DFT results

monoclinic benzene (C6H6), at 0.5 GPa by rVV10 → volume 8.8 Å³/atom [expt.: C6H6 (P21/c) at ambient pressure: volume = 8.58 Å³/atom (296 K, diffraction)]
IrAsTe (No. 31) by r2SCAN → bulk modulus K 145 GPa
Pd2CuSn4 (No. 166), +1% biaxial strain in the (11-20) plane by PBEsol → volume 20.6 Å³/atom
PbZn2O3 (No. 71) by PBEsol (remark: without LO-TO splitting) → ω_max(Γ) 531 1/cm
InGa3N3As (No. 160) by EV93 (remark: doubtful) → near-Fermi-level density of states (DOS, window half-width ≈ 0.2 eV) 0.149 states/eV per atom
cinnabar-type HgSe, at 1 GPa by LDA → computed direct gap E_g,dir 0.530 eV [expt.: HgSe (F-43m) at ambient pressure: band gap = 0.0 eV (zero-gap material)]
Ba6NiAu (No. 163) by r2SCAN → near-Fermi-level density of states (DOS, window half-width ≈ 0.4 eV) 0.910 states/eV per atom
LiNbO3-type ZnTiO3 (No. 161), +1.2% uniaxial strain along [0001] by PET-OMAD-S (machine-learned potential) → volume 10.2 Å³/atom
AsNS2Cl6 (No. 71) by evGW0@r2SCAN → computed electronic band gap 3.86 eV
Al3B3N4Sb2 (No. 156) by LDA (remark: doubtful: it includes the strain energy of another functional's geometry) → ΔH_f -0.43 eV per atom
Rb3K2AuSb2 (No. 166) by PET-OMAD-S (machine-learned potential) → elastic stiffness constant C44 4.28 GPa, ν (Hill average) 0.295, polycrystalline P-wave velocity 2.468 km/s, isotropic aggregate V_S 1.331 km/s, elastic Debye temperature θ_D 132.2 K
CdPb7Te8 (No. 160) by BEEF-vdW (remark: doubtful: it includes the strain energy of another functional's geometry) → ΔH_f -0.28 eV per atom
TiNbW2Ru4Co8 (I4mm) by SevenNet-l3i5 (machine-learned potential) → volume 12.8 Å³/atom
CaTl2Bi2 (No. 194) by LDA → near-Fermi-level density of states (DOS, window half-width ≈ 0.2 eV) 0.288 states/eV per atom
AsSb (No. 186) by rev-vdW-DF2 → ΔH_f 0.20 eV per atom
Ge6SnS3Se4 (Cm) by PBEsol → ⟨d_NN⟩ (Ge site, 6-fold coordination) 2.779 angstrom
RbAg2AuSe2 (C2/m) by r2SCAN+D3(BJ)-ATM → electron effective mass m* 0.36 m_e
Ti4NiAl5 (No. 123) by PBEsol → lowest optical-branch frequency at the BZ center (negative for an imaginary mode) 87.98 1/cm
β-Li3PO4, -1% uniaxial strain along [100] by PBEsol → volume 9.6 Å³/atom [expt.: unstrained Li3PO4 (Pmn21): volume = 9.72 Å³/atom (diffraction)]
ZrSnO4 (Pmm2) by r2SCAN → ΔE vs. I41md order -11.82 meV/atom
Hf2O3 (No. 12), -1.5% uniaxial strain along [010] by r2SCAN → first-shell Hf bond distance (max.) 2.233 angstrom, average strain perpendicular to the loading direction 0.541 %
C6Cl6 (P21/c) by BEEF-vdW → electron effective mass m* 0.79 m_e
PbHg4Se2Te3 (No. 12) by PBEsol+D3(BJ) → computed electronic band gap 0.00 eV
zinc-blende CdSe (F-43m), +1.6% biaxial strain in the (110) plane by LDA → computed electronic band gap 0.15 eV [expt.: unstrained CdSe (zincblende, F-43m): band gap = 1.7 eV (300 K)]
A15 Ta3Sn, at 2 GPa by PBEsol → volume 18.0 Å³/atom [expt.: Ta3Sn (Pm-3n) at ambient pressure: volume = 18.36 Å³/atom (diffraction)]
PtPdCu3 (No. 44), on the lattice of PtPdNi3 by PBEsol → average distance from each atom to its closest neighbor 2.491 angstrom, ⟨d_NN⟩ (Cu site, 12-fold coordination) 2.568 angstrom
Al3PBi2 (No. 123) by MS-PBEl → near-Fermi-level density of states (DOS, window half-width ≈ 0.2 eV) 0.454 states/eV per atom
Pd5Bi (No. 67) by HSE06 → ΔH_f -0.35 eV per atom
Hf3Cr2In3 (No. 71) by r2SCAN (remark: not the ground state) → magnetization M 0.72 μB/atom
ClBr (No. 14) by B3LYP → computed electronic band gap 2.83 eV
MgLu2SiO6 (No. 148) by TASK → computed direct gap E_g,dir 7.452 eV
Fe2Ga (No. 164) by WC → magnetization M 1.50 μB/atom